1. Sr$_2$CaPd$_4$In$_3$ (C222), Ba at the Sr position ($\mathrm{Ba_{Sr}}$), 1 out of 6: DFT (r2SCAN) lattice constant a 6.681 Å, lattice constant b 6.730 Å, lattice constant c 10.97 Å, mean distance from the doped site to its 17 nearest neighbours 3.652 Å, change in volume per atom 0.800 %
2. Br1 N3 Pb1 (P2$_{1}$/m): DFT (PBEsol) lattice constant a 5.475 Å, lattice constant b 4.272 Å, lattice constant c 7.729 Å, density 6.159 g/cm³, mean distance to the nearest neighbour 1.868 Å, β of the conventional cell 101.0 °
3. NbCrB$_8$ (C2/m): DFT (r2SCAN) mean distance from Cr to its 12 nearest neighbours 2.236 Å, mean distance from Nb to its 12 nearest neighbours 2.282 Å
4. Cu2GeO3 (Cc): MACE-MPA-0 (machine-learned potential) shear modulus (Hill average) 17.91 GPa, Young's modulus (Hill average) 49.29 GPa, Poisson's ratio (Hill average) 0.376, longitudinal speed of sound in a polycrystal 4.135 km/s, transverse speed of sound in a polycrystal 1.843 km/s, elastic Debye temperature 263.3 K
5. In3N2P (Cc), neutral P interstitial, 36-atom cell, from the pure elements: hybrid DFT (HSE06) (remark: doubtful: it includes the strain energy of another functional's geometry) formation energy 2.98 eV
6. Au$_2$ZnGa$_2$ (P6$_3$/mmc), Cd at the Au position ($\mathrm{Cd_{Au}}$), 1 out of 12: rMS-RPBEl (remark: doubtful: it includes the strain energy of another functional's geometry) substitution energy 0.97 eV
7. MgY2Ni (P4/mmm): mBEEF density of states within about 0.4 eV of the Fermi level 0.707 states/eV per atom
8. Au$_5$Cu$_3$ (Cmmm), neutral vacancy on the Cu sublattice ($\mathrm{V_{Cu}}$) (next to 10 Au and 2 Cu), 32-atom simulation cell: DFT (r2SCAN) density of states within about 0.4 eV of the Fermi level 0.278 states/eV per atom
9. Sc$_5$PtNi$_4$ (P4/mmm), (101) face, t$_{film}$ = 9.3 Å: hybrid DFT (HSE06) work function 3.69 eV
10. Ga$_2$Al$_5$P$_4$As$_3$ (R3m), Si at the P position ($\mathrm{Si_{P}}$) (site 3 of 4), 1 out of 16: hybrid DFT (HSE06) computed widest gap near the Fermi level 1.617 eV, computed gap between filled and empty levels 0.000 eV
11. CaCuIn (P$\bar{6}$2m), (10$\bar{1}$0) face, t$_{film}$ = 6.4 Å: DFT (r2SCAN) work function 2.77 eV
12. PbSn$_2$S$_2$Se (Cmc2$_1$), (001) face, t$_{film}$ = 8.8 Å: hybrid DFT (HSE06) (remark: doubtful: it includes the strain energy of another functional's geometry) surface energy 0.10 J/m2
13. LaYPd$_2$ (P4/mmm), Ni at the Pd position ($\mathrm{Ni_{Pd}}$), 1 out of 16: r2SCAN+rVV10 substitution energy 1.22 eV
14. VCr8 (I4/mmm): PBEsol+DMFT largest lasting moment of a d shell in the paramagnet 0.115 μB, largest instantaneous moment of a d shell 1.942 μB, mass enhancement of the quasiparticles 1.237
15. ScIrCoIn (F-43m): r2SCAN+rVV10 formation energy -0.47 eV/atom
16. NpCl3 (P63/m): DFT (PBEsol) volume 24.2 Å³/atom [lab value: volume 25.36 Å³/atom (diffraction)]
17. Mn$_3$Al$_4$ (I4/mmm), Zn at the Mn position ($\mathrm{Zn_{Mn}}$) (8-fold site), 1 out of 15: r2SCAN+rVV10 density of states within about 0.4 eV of the Fermi level 0.510 states/eV per atom, spin polarisation near the Fermi level -40.32 %, net spin moment of the cell 42.64 μB, largest spin moment on one atom 3.509 μB
18. PdAg2F5 (P-1), neutral Pd vacancy, 32-atom cell: LC-ωPBE (remark: doubtful) computed widest gap near the Fermi level 4.927 eV
19. K$_3$NaZn$_2$Sn$_2$ (Pm), neutral interstitial H ($\mathrm{H_{i}}$), 32-atom supercell, elemental reference states: r2SCAN+rVV10 (remark: doubtful: it includes the strain energy of another functional's geometry) formation energy 0.38 eV
20. FeCo$_2$NiB$_4$ (Pm), Ga at the B position ($\mathrm{Ga_{B}}$) (site 3 of 4), 1 out of 16: AM05 density of states within about 0.4 eV of the Fermi level 0.441 states/eV per atom
21. BaCaZnS$_3$ (Cmcm): DFT (PBEsol) computed widest gap near the Fermi level 1.978 eV, computed gap between filled and empty levels 1.978 eV
22. Pb2HgF6 (Immm), (001) surface, 12.2 Å film: hybrid DFT (HSE06) mean distance to the nearest neighbour 2.349 Å, distance between the film's outermost nuclei 9.880 Å, shortest distance between two atoms 2.281 Å
23. Li$_3$MgAl$_4$ (P$\bar{4}$m2), neutral Al-on-Li antisite defect ($\mathrm{Al_{Li}}$) (next to 8 Al, 2 Li and 2 Mg), 32-atom supercell, elemental reference states: r2SCAN+D3(BJ) (remark: doubtful: it includes the strain energy of another functional's geometry) formation energy 1.00 eV
24. Sc4NiCu3 (P4/mmm), neutral Sc vacancy (8-fold site), 32-atom cell: DFT (PBEsol) density of states within about 0.4 eV of the Fermi level 0.778 states/eV per atom